Computed values

TlInTeO6 (space group P321, trigonal)
functional: r²SCAN+rVV10
shear modulus of elasticity: 53 GPa
tensile modulus: 142 GPa

CoAl32N31 (space group P-43m, cubic)
functional: r²SCAN
shear modulus of elasticity: 122 GPa
tensile modulus: 304 GPa

ordered Hg0.8Cd0.2S (space group P3m1, trigonal)
functional: r²SCAN+rVV10
shear modulus of elasticity: 14 GPa
tensile modulus: 38 GPa

Cd6Zn(SH)S6Cl (space group Pmn21)
functional: r²SCAN
shear modulus of elasticity: 14 GPa
tensile modulus: 36 GPa

Ti2Au2C (space group P-3m1)
functional: r²SCAN
shear modulus of elasticity: 53 GPa
tensile modulus: 141 GPa

VMoO5(OH) (space group P-1, triclinic)
functional: r²SCAN+D4
shear modulus of elasticity: 32 GPa
tensile modulus: 76 GPa

TlGaO2 (space group P-1, triclinic)
functional: r²SCAN
shear modulus of elasticity: 32 GPa
tensile modulus: 77 GPa

K2Sc6Se6S3 (space group P-31m, trigonal)
functional: r²SCAN
shear modulus of elasticity: 29 GPa
tensile modulus: 72 GPa

Cs12Cd6Te11 (space group Cm, monoclinic)
functional: r²SCAN+rVV10
shear modulus of elasticity: 4 GPa
tensile modulus: 11 GPa

Mg2SiTe4 (space group I-4, tetragonal)
functional: r²SCAN+rVV10
shear modulus of elasticity: 15 GPa
tensile modulus: 40 GPa

SrCaSi (space group Pnma)
functional: r²SCAN+rVV10
shear modulus of elasticity: 26 GPa
tensile modulus: 63 GPa

PtTlPb (space group P4/mbm)
functional: r²SCAN+rVV10
shear modulus of elasticity: 23 GPa
tensile modulus: 64 GPa

CaNdAlTiO6 (space group Pc, monoclinic)
functional: r²SCAN
shear modulus of elasticity: 114 GPa
tensile modulus: 286 GPa

RbScTe2 (space group R-3m, rhombohedral)
functional: r²SCAN+rVV10
shear modulus of elasticity: 21 GPa
tensile modulus: 52 GPa

LaC3O (space group P-3m1)
functional: r²SCAN+rVV10
shear modulus of elasticity: 87 GPa
tensile modulus: 222 GPa

GeSbTe3 (space group R3m)
functional: r²SCAN+rVV10
shear modulus of elasticity: 11 GPa
tensile modulus: 29 GPa

MgMnV2O8 (space group C2/m)
functional: r²SCAN+U
shear modulus of elasticity: 57 GPa
tensile modulus: 142 GPa

HfTa2B2 (space group P4_2/mnm, tetragonal)
functional: r²SCAN
shear modulus of elasticity: 165 GPa
tensile modulus: 401 GPa

C54-titanium disilicide
functional: r²SCAN
shear modulus of elasticity: 123 GPa
tensile modulus: 290 GPa
measured: shear modulus 116.9 GPa (single crystal, Hill average of Nakamura's measured elastic constants), Young's modulus 255.6 GPa (ceramic, 293 K, hot pressed, grain size 20-30 um)

Si6Se (space group Cmcm, orthorhombic)
functional: r²SCAN+rVV10
shear modulus of elasticity: 40 GPa
tensile modulus: 98 GPa

Zn2PdRe2TeO14 (space group P-31c, trigonal)
functional: r²SCAN+rVV10
shear modulus of elasticity: 34 GPa
tensile modulus: 85 GPa

NaCu2Si2 (space group I4/mmm)
functional: r²SCAN
shear modulus of elasticity: 32 GPa
tensile modulus: 86 GPa

In3SbO6 (space group R-3, rhombohedral)
functional: r²SCAN
shear modulus of elasticity: 23 GPa
tensile modulus: 56 GPa

silver(I) metaphosphate (space group P2_1/c, monoclinic)
functional: r²SCAN
shear modulus of elasticity: 11 GPa
tensile modulus: 29 GPa

Mg27Te16Se7S4 (space group F-43m, cubic)
functional: r²SCAN+rVV10
shear modulus of elasticity: 15 GPa
tensile modulus: 40 GPa

KIrSb (space group P4/nmm, tetragonal)
functional: r²SCAN+rVV10
shear modulus of elasticity: 18 GPa
tensile modulus: 43 GPa

MoSn15Ge32Si16 (space group P-4, tetragonal)
functional: r²SCAN
shear modulus of elasticity: 47 GPa
tensile modulus: 114 GPa

PaCu2Si2 (space group I4/mmm, tetragonal)
functional: r²SCAN
shear modulus of elasticity: 66 GPa
tensile modulus: 170 GPa

Li2BeO2 (space group Pna21)
functional: r²SCAN
shear modulus of elasticity: 80 GPa
tensile modulus: 195 GPa

KSrCa3Co8GaGe7 (space group I4mm, tetragonal)
functional: r²SCAN+rVV10
shear modulus of elasticity: 28 GPa
tensile modulus: 69 GPa

ordered Hf2.5Ti0.5C2 (space group C2/m, monoclinic)
functional: r²SCAN
shear modulus of elasticity: 95 GPa
tensile modulus: 242 GPa

NaTaN2 (space group Fd-3m, cubic)
functional: r²SCAN
shear modulus of elasticity: 142 GPa
tensile modulus: 338 GPa